Calculated properties

With HSE06, we obtain for HAlO2 [Pmn21] ((001) biaxial strain, ε = -1.5%) a calculated bandgap of 8.31 eV.

Calculations on rock salt KCl [Fm-3m] with PBE0@PBE yield a calculated bandgap of 7.33 eV. Experiment gives it a band gap of 8.4 eV (direct).

Calculations on CuAu-ordered In0.5Ga0.5P [P-4m2] ((001) biaxial strain, ε = +2%) with GW (G0W0 from PBE) yield a calculated bandgap of 1.48 eV. As measured, In0.5Ga0.5P (phase not stated) has a band gap of 1.83 eV (p-type layer in tandem cell).

Calculations on cubic Li3Sb with LDA yield a calculated bandgap of 0.76 eV. Measurements on it find a band gap of 1.25 eV (β).

With PBEsol, we obtain for cubic ZnTe ((110) biaxial strain, ε = -1.5%) a calculated bandgap of 1.25 eV. As measured, unstrained ZnTe (sphalerite, F-43m) has a band gap of 2.25 eV (at Γ).

With GW (G0W0 from PBE), we obtain for zinc-blende InP [F-43m] a calculated bandgap of 1.17 eV. Experimentally, it has a band gap of 1.35 eV (cubic (-43m)).

With PBEsol, we obtain for wurtzite BN (shear strain of +3% between the [1-100] and [0001] directions) a calculated bandgap of 4.96 eV. Measurements on unstrained BN (phase not stated) find a band gap of 6.4 eV (300 K, indirect).

With HSE06+D3(BJ), we obtain for SrMg2N2 [P-3m1] (+1.6% biaxial strain in the (0001) plane, other dimensions held) a calculated bandgap of 2.76 eV.

With HSE06@PBE, we obtain for ordered Cd0.5Zn0.5Se [P-4m2] (-3% strain applied along the [001] axis) a calculated bandgap of 1.79 eV. As measured, unstrained Cd0.5Zn0.5Se (alloy, F-43m) has a band gap of 2.1 eV (experimental value quoted from Adachi's 2009 compilation).

With PBEsol, we obtain for InGaPAs [P3m1] a calculated bandgap of 0.27 eV.

With HSE06@PBE, we obtain for Na2BrF [P4/mmm] a calculated bandgap of 6.12 eV.

With PBE0@PBE, we obtain for antifluorite Na2S [Fm-3m] ((110) biaxial strain, ε = -1.5%) a calculated bandgap of 4.25 eV.

With optB86b-vdW, we obtain for LiNbO2 [P63/mmc] a calculated bandgap of 1.66 eV.

Calculations on Al2BAs3 [P3m1] (shear strain of +2.4% between the [1-100] and [0001] directions) with rSCAN yield a calculated bandgap of 0.60 eV.

With HSE06, we obtain for ordered AlP0.5As0.5 [P3m1] (+3.6% biaxial strain parallel to (0001), zero out-of-plane strain) a calculated bandgap of 2.20 eV.

With PBEsol, we obtain for TiWIrAl [F-43m] a calculated bandgap of 0.00 eV.